Computed values

PET-MAD-S 1.6 (machine-learned potential) gives Ir₂Rh₃Ag in P3m1, No. 156 (+0.75% [0001] uniaxial strain) a volume of 15 Å³/atom. HSEsol gives La₃YLu₂O₉ in P3m1, No. 156 a theoretical band gap of 5.2 eV. TASK predicts that C4H10Se in P1 (+1% biaxial strain in the (010) plane) (remark: doubtful) has an electron effective mass of 1.50 m_e. HSE06 predicts that VMo3B4 in P-1 (remark: doubtful: it includes the strain energy of another functional's geometry) has an energy relative to the Pm order of 6.678 meV/atom. MACE-MPA-0 (machine-learned potential) predicts that ScZrBi in I4/mmm, No. 139 has a shear modulus (Hill average) of 29.05 GPa, a Young's modulus (Hill average) of 76.90 GPa, an elastic constant C11 of 99.47 GPa, an elastic constant C12 of 64.29 GPa, an elastic constant C13 of 53.57 GPa and an elastic constant C33 of 112.9 GPa. PBEsol predicts that B2 iron monoaluminide (biaxially strained by +0.8% in the (111) plane) has a volume of 12 Å³/atom. Experimentally, unstrained FeAl (Pm-3m) has a volume of 12.32 Å³/atom (diffraction). PBEsol+D3(BJ)+SOC gives SnC in R-3m a density of states within about 0.2 eV of the Fermi level of 0.122 states/eV per atom. PET-OMat-S (machine-learned potential) predicts that PtAl₄Si in P4/mmm, No. 123 (remark: without LO-TO splitting) has a highest zone-center phonon of 314 cm-1. r²SCAN+rVV10 predicts that Mo₃S₂Te₄ in P3m1, No. 156 (cell parameters taken from Sn₃S₂Te₄) has a density of states within about 0.2 eV of the Fermi level of 0.560 states/eV per atom, a spin polarisation near the Fermi level of 92.56 % and a largest spin moment on one atom of 2.158 μB. r²SCAN+rVV10 gives Mn2GeBr6 in P-31m (P-31m order with 67% unlike pairs) a lattice constant a of 6.755 Å, a lattice constant c of 6.260 Å, a density of 4.443 g/cm³ and a mean distance to the nearest neighbour of 2.702 Å. LC-ωPBE predicts that Ga4TeS3 in Pm (+1.12% shear strain between [100] and [010]) has a theoretical smallest direct gap of 6.682 eV. HSE06 predicts that MgCd₂Hg₂Se₅ in I-4m2, No. 119 (biaxially strained by +1.6% in the (001) plane) has a theoretical band gap of 1.0 eV. GW (G0W0 from HSE06) predicts that orthorhombic-I zirconium oxide (biaxially strained by +0.8% in the (001) plane) has a theoretical smallest direct gap of 5.854 eV. Measurements on unstrained ZrO2 (monoclinic, P21/c) find a smallest direct gap of 5.3 eV (electron energy loss spectroscopy). r2SCAN gives Y₃Ga₂PbGe in Cm, No. 8 a mean distance from the Pb site to its 9 nearest neighbours of 3.176 Å. DD-r²SCANH gives CaSrTi₂O₆ in I-42m, No. 121 (external pressure of 4 GPa) a theoretical band gap of 4.0 eV. GFN1-xTB (tight binding) predicts that TiSi₄C₅ in R3m, No. 160 (+2% [1-100] uniaxial strain) has a hole mass (harmonic mean over directions) of 1.289 m_e, an energy relative to the unstrained cell of 4.193 meV/atom and a uniaxial stress, positive in tension of 5.955 GPa. r2SCAN gives WHf₂SSe₅ in Cm, No. 8 a density of states within about 0.2 eV of the Fermi level of 0.462 states/eV per atom. HSE06 gives ZnSc2GeN4 in I-42m a volume of 13 Å³/atom. MACE-MPA-0 (machine-learned potential) gives CuTlSe₂ in P-4m2, No. 115 a shear modulus (Hill average) of 11.03 GPa, a Young's modulus (Hill average) of 30.44 GPa, an elastic constant C11 of 63.47 GPa, an elastic constant C12 of 26.68 GPa, an elastic constant C13 of 36.95 GPa and an elastic constant C33 of 52.63 GPa. PET-MAD-S 1.6 (machine-learned potential) predicts that Y₄Li₄Se₃STe₄ in Pm, No. 6 (remark: without LO-TO splitting) has a highest zone-center phonon of 337 cm-1. rSCAN gives ZrPdAg in I4mm, No. 107 a volume of 18 Å³/atom. LDA predicts that Cr₃Ge in Pm-3n, No. 223 (biaxially strained by -4.5% in the (111) plane) (remark: doubtful: the average over energy may be far from the value at the Fermi level itself, and can even change the other way) has a density of states within about 0.2 eV of the Fermi level of 0.732 states/eV per atom. LDA predicts that SBN50 in P2/m, No. 10 has a theoretical band gap of 2.5 eV. Experiment gives Sr0.5Ba0.5Nb2O6 (tetragonal tungsten bronze, P4bm) a band gap of 3.26 eV (ceramic, spectroscopic ellipsometry). PBEsol gives YTeF in P6₃/mmc, No. 194 a theoretical smallest direct gap of 0.834 eV.